First-principles data

[PBEsol] PdNiSi₂ in Pmn2₁, (010) biaxial strain, ε = -1.2%: V/N = 13.1 A^3/atom
[PBEsol] zinc-blende BP in F-43m, +2.25% biaxial strain in the (001) plane: V/N = 12.2 A^3/atom [experiment: unstrained BP (F-43m): volume = 11.77 Å³/atom (diffraction)]
[PBEsol] yttrium palladium borocarbide in I4/mmm: V/N = 12.4 A^3/atom
[LDA] L21 ScAg₂In: V/N = 17.9 A^3/atom [experiment: volume = 18.97 Å³/atom (diffraction)]